DFT results

NaBaP (sodium barium phosphide) (P4/nmm) by r2SCAN+rVV10 -> mean atomic volume 28.0 Å3/atom; vs observed: NaBaP (P-62m): volume = 28.37 Å³/atom (diffraction)
NaZnP (sodium zinc phosphide) (P63/mmc), carriers: holes by a calculation of masses (PBEsol's bands fitted to HSE06's, with spin-orbit coupling) -> assured hole Fermi surface complexity factor (HSE06) 2, min[E_VB1(k) − E_VB2(k)] for the top two valence bands near the VBM (HSE06) 0.00 eV
SrMg2Cd (Cmcm) by DFT (r2SCAN) -> ρ 3.59 g cm⁻³, formation energy with respect to competing phases 8 meV/atom, E_coh per atom 1.76 eV/atom, DOS at the Fermi level 0.56 per eV per atom
ScGaOBr2 (Cmcm) by r2SCAN+rVV10 -> computed Kane parameter Ep for the transition across the lowest direct bandgap 1.50 eV
Y-Au compound YAu2 (I4/mmm) by DFT (r2SCAN) -> solar absorptance of a flat surface 47 %, −ε1/ε2 at 633 nm 0.00, 633 nm reflectivity 54 %, visible light transmittance of a film 10 nm thick 27 %
B2 LuMg (Pm-3m) by DFT (r2SCAN) -> ρ 6.44 g cm⁻³, formation energy with respect to competing phases -6 meV/atom, E_coh per atom 3.07 eV/atom, DOS at the Fermi level 1.00 per eV per atom
Na3Sb(AsF6)2F6 (P312) by DFT (r2SCAN) -> computed band gap 6.35 eV
Pb3Hf2O7 (lead hafnium oxide) (Fmm2) by r2SCAN with spin-orbit coupling -> valence-band-edge Rashba constant calculated with r²SCAN 0.29 eV Å, valley splitting energy at the top of the valence band with the r2SCAN meta-GGA 0.000 meV
Li-Pd-Al compound Li2PdAl (F-43m) by DFT (r2SCAN) -> net magnetization 0.00 μ_B/atom
NaLiTiS3 (sodium lithium titanium sulfide) (Cm) by G0W0 from r2SCAN -> minimum direct G0W0 band gap (r2SCAN starting point) 2.59 eV, direct QP gap minus fundamental QP gap (G_0W_0 from r2SCAN) 0.03 eV
LiCuF2 (lithium copper fluoride) (R-3m) by r2SCAN+rVV10 -> computed band gap 2.19 eV
Ba2PBr (R-3m) by DD-r2SCANH with spin-orbit coupling -> difference between the lowest direct and fundamental band gaps (E_dir − Eg) in DD-r2SCANH 0.00 eV